C3H3BrN2 (P21/c): theory against experiment

### Volume
| source | value | notes |
|---|---|---|
| expt. | 12.94 Å³/atom | 200 K, diffraction |
| r2SCAN+rVV10 | 12.2 Å³/atom | calculated |